Calculations on BaSrAg2Au2Sn2Se8 in P2, #3 (biaxial ε∥ = -1%, (001) plane) with HSE06 yield a mean atomic volume of 28.9 Å3/atom. Calculations on β-TeO2 (uniaxial strain ε = +0.8% along [001]) with r2SCAN+D3(BJ) yield a CBM effective mass of 0.53 m0. Calculations on SrAl2O4 in P21, #4 (biaxial ε∥ = -1%, (010) plane) with PBEsol yield a calculated minimum direct band gap of 4.315 eV. Experimentally, unstrained SrAl2O4 (P21) has an optical gap of 6.5 eV (onset of fundamental absorption in VUV spectra). Calculations on CsBrCl6 in C2/m with RS-DDH yield a calculated bandgap energy of 3.85 eV. Calculations on DyCu3B2 in P6/mmm, #191 with PET-OMat-S (machine-learned potential) yield an E_f of 0.03 eV per atom. Calculations on NbS3-I with r2SCAN+D3(BJ) yield a lattice parameter a of 4.979 Å, a unit-cell edge length b of 6.742 Å, a cell parameter along the c axis of 9.133 Å, a density of 4.128 g/cm3 and a mean NN distance of 2.244 Å. Experiment gives it a = 4.963, b = 6.73, c = 9.144 Å (single crystal, single-crystal X-ray diffraction, on the paper's own axes) and a density of 4.143 g/cm³ (distorted ZrSe3 type). With RPA@r2SCAN, we obtain for SiTe2 in P63/mmc, #194 an E_f of 0.29 eV per atom. With PBEsol+U+D3(BJ), we obtain for Ag2CuF4 in Cmce, #64 (biaxial ε∥ = -0.5%, (001) plane) a magnetization M of 0.14 μB per atom.